formula	space group	case	functional	remark	result	measured
Sc4As3S	Cmmm	-	r²SCAN+SOC	-	energy of formation -1.78 eV per atom	-
Cu3Zn2Al	Cmmm	-	PET-OMat-S (machine-learned potential)	-	energy of formation -0.14 eV per atom	-
Sr2Cu3Ge	R-3m	-	MACE-MPA-0 (machine-learned potential)	without LO-TO splitting	top optical phonon 138 cm⁻¹	-
Fe5Ga	C2/m	ε = +2.4% along [010], all other strain components zero	r2SCAN meta-GGA	without LO-TO splitting	top optical phonon 311 cm⁻¹	-
coesite (SiO2)	C2/c	biaxial ε∥ = +1%, (010) plane	vdW-DF3-opt1	-	energy relative to the unstrained cell 1.554 meV/atom; mean in-plane stress, positive in tension 2.208 GPa	-
LaScO3	P63/mmc	-	r2SCAN meta-GGA	-	density 5.105 g/cm³; mean distance to the nearest neighbour 2.131 Å; lattice constant a 3.759 Å; lattice constant c 12.33 Å; mean distance from the Sc site to its 5 nearest neighbours 2.111 Å	LaScO3 (perovskite, Pnma): density = 5.786 g/cm³ (from unit-cell volume)
Zr2CoNi	P21/m	-	DFT-LDA	-	volume 15.4 Å³ per atom	-
Fr2AsOCl3F2	Cm	-	DFT (PBEsol)	doubtful: two programs disagree under PBEsol	mean electron mass 0.82 electron masses	-
layered hexagonal MgMoN2	-	biaxial ε∥ = +4.5%, (10-10) plane	PET-OMAD-S (machine-learned potential)	-	volume 10.3 Å³ per atom	unstrained MgMoN2 (P63/mmc): volume = 9.68 Å³/atom (298 K, diffraction)
BaLaZn2Ge2	P-3m1	-	WC	-	density of states within about 0.2 eV of the Fermi level 0.596 states/eV per atom	-
Ti3Sb	Pm-3m	-	rev-vdW-DF2	-	volume 17.6 Å³ per atom	Ti3Sb (Pm-3n): volume = 17.76 Å³/atom (diffraction)
LaAuO3	Ama2	-	HLE16	-	mean electron mass 4.59 electron masses	-
CaCo2GeP	I4mm	-	DFT (PBEsol)	-	lowest optical phonon at the zone centre (negative if imaginary) 182.8 cm⁻¹; resistivity from phonons at 300 K (in the basal plane) 24.02 μΩ cm; resistivity from phonons at 300 K (along c) 17.03 μΩ cm; electron-phonon coupling constant λ 0.228; electrons' mean free path at 300 K 7.219 nm	-
NaGaIn2I6	R-3	-	HSE06 hybrid DFT	-	volume 40.3 Å³ per atom	-
TeSbI	P21/m	-	DFT-LDA	-	highest zone-centre vibration of the computed cell 177.3 cm⁻¹	-
HfSe2	Pnma	-	HSE06 hybrid DFT	-	density 9.008 g/cm³; mean distance to the nearest neighbour 2.764 Å; lattice constant a 7.143 Å; lattice constant b 4.012 Å; lattice constant c 8.656 Å; mean distance from the Se site to its first shell of neighbours 2.781 Å	HfSe2 (P-3m1): density = 7.46 g/cm³
Cd3Se2Te	Imm2	-	DFT-LDA	without LO-TO splitting	top optical phonon 194 cm⁻¹	-
KMgBN2	I-4m2	-	evGW@r²SCAN	-	theoretical band gap 3.29 eV	-
InB3PSb3	Pmm2	-	r2SCAN meta-GGA	-	lowest optical phonon at the zone centre (negative if imaginary) 24.37 cm⁻¹	-
BaCaSn	P4/nmm	-	HSE06 hybrid DFT	-	theoretical band gap 0.71 eV	-
HgSnS	P3m1	-	rev-vdW-DF2	-	volume 28.1 Å³ per atom	-
ZnPb2I6	C2/m	-	MS0	-	theoretical band gap 2.06 eV	-
clausthalite (PbSe)	-	shear strain of +4.5% between the [110] and [001] directions	DFT-LDA	without LO-TO splitting	top optical phonon 71 cm⁻¹	unstrained PbSe (Fm-3m): zone-centre TO phonon = 5.4 meV (far-infrared reflection)
SrAsH	P21/m	biaxial ε∥ = -0.8%, (010) plane	HSE06 hybrid DFT	-	theoretical smallest direct gap 1.353 eV; energy relative to the unstrained cell 0.616 meV/atom; mean in-plane stress, positive in tension -0.557 GPa	-